Cd3BeSe4 (space group #215), oxygen interstitial by r2SCAN+rVV10 => binding energy of one added O atom 0.87 eV, volume that one added O atom takes up 12.2 Å³, change of the cell's net moment with one O atom added 0.00 μB
SrIrTeO6 (space group #149) by HSE06 => theoretical band gap 1.75 eV
CeHf2N4 (space group Pnma), (100) surface by r2SCAN+rVV10 => surface energy 1.84 J/m2
YGa24Al7N32 (space group #1) by r2SCANh => theoretical band gap with spin-orbit coupling 3.58 eV, density 5.53 g/cm³, energy above competing phases 28 meV/atom
BaGa (space group #166) by r2SCAN => shear modulus 10 GPa, Young's modulus 25 GPa
galena (PbS) (space group Fm-3m), (100) surface by band alignment in G0W0 (on r2SCAN's bands) => ionisation energy by G0W0 4.83 eV, electron affinity by G0W0 at the most stable face 3.91 eV; vs observed: PbS (Fm-3m): ionisation energy 5 eV (photoemission threshold), electron affinity 4.6 eV (300 K)
K2Hf2O5 (space group #52) by r2SCAN => density 6.33 g/cm³, energy above competing phases 5 meV/atom, cohesive energy 6.30 eV/atom
β-dimolybdenum nitride, (001) facet by RPA, on RPBE's structures => adsorption energy of CO in the RPA -1.11 eV
YZr2N3 (space group #71), neutral nitrogen monovacancy by r2SCAN => change of the net moment by a vacancy 0.00 μB
Ga2SbSe (space group #141) by r2SCAN+rVV10 => net moment 0.00 μB/atom
Fe8Pt (space group #139) by r2SCAN => energy of formation -0.11 eV/atom
YIrCu (space group #62), (101) facet by r2SCAN+rVV10 => work function 4.33 eV
Y5Al3C4 (space group #127), (310) facet by r2SCAN => surface energy 1.57 J/m2
MgVO3 (space group Cmcm), element: V by r2SCAN+U (U by linear response) => band gap by r2SCAN+U, with its own U and no V 4.65 eV
Nb6Cu7 (space group #166), (11-20) facet by r2SCAN => surface energy 2.31 J/m2
InAl2N3 (space group Cmc21), Sn on In's site by a hydrogen-like model (on r2SCAN's band mass) (remark: a hydrogen-like estimate) => defect's donor level by HSE06, below the conduction-band bottom 0.04 eV, defect's deepest level by HSE06, from the nearer band edge 0.04 eV
Nb6Zn7 (space group R-3m) by r2SCAN => net moment 0.00 μB/atom
copper aluminium ditelluride (space group #122) by a search for surface states (r2SCAN+rVV10) (remark: may differ on a face or cut of like energy) => theoretical semilocal surface band gap 1.06 eV
Ta3TeI6Br (space group #156) by HSE06+D3 => volume 29.3 Å³/atom
GaAl2P3 (space group #9), zinc dopant on an aluminum site by a hydrogen-like model (on r2SCAN's band mass) (remark: a hydrogen-like estimate) => defect's acceptor level, above the valence-band top 0.08 eV, defect's deepest level, from the nearer band edge 0.08 eV
Rh2AuSn4 (space group #166), pair: Au Rh by PET-MAD, in a cluster expansion on structures that the potential relaxed and DFT didn't => disordering temperature by a learned potential's cluster expansion 1890 K, share of antisites at 1000 K by a learned potential's cluster expansion 7.1 %, ordering energy by a learned potential's cluster expansion 45 meV per atom
ZrGa (space group #141) by r2SCAN => volume 19.2 Å³/atom; vs observed: volume 19.20 Å³/atom (diffraction)
ZnIn2GeN4 (space group I-42m) by the study of doping limits (r2SCAN+rVV10, against HSE06's band edges) => n-type doping limit below the conduction-band bottom -1.30 eV, p-type doping limit above the valence-band top 1.37 eV
Ta2Mo3Si (space group #194), (20-21) facet by r2SCAN+rVV10 => surface energy 3.14 J/m2